{"compound": "NiPtSi", "space_group": "P4/nmm", "method": "PBEsol+DMFT", "calculated band gap [eV]": 0.0, "experiment": "NiPtSi (P-62m): band gap 0 eV (metallic, no gap)"}
{"compound": "Nb3S2", "space_group": "I4/mmm", "method": "vdW-DF2", "calculated band gap [eV]": 0.0}
{"compound": "ScS2", "space_group": "C2/m", "method": "HSE", "calculated band gap [eV]": 2.4}
{"compound": "CdGeInSe4Tl", "space_group": "I222", "method": "B3LYP+SOC", "calculated band gap [eV]": 1.2}
{"compound": "C7H8N4S", "space_group": "P21", "system": "at 2 GPa", "method": "HSE06+D3", "calculated band gap [eV]": 3.4}
{"compound": "CS2", "space_group": "P42/mnm", "method": "LDA", "calculated band gap [eV]": 2.9}
{"compound": "Cl3Sc", "system": "sheet", "method": "LDA", "calculated band gap [eV]": 3.8}
{"compound": "LaRbSe2", "space_group": "R-3m", "method": "M11", "calculated band gap [eV]": 7.4}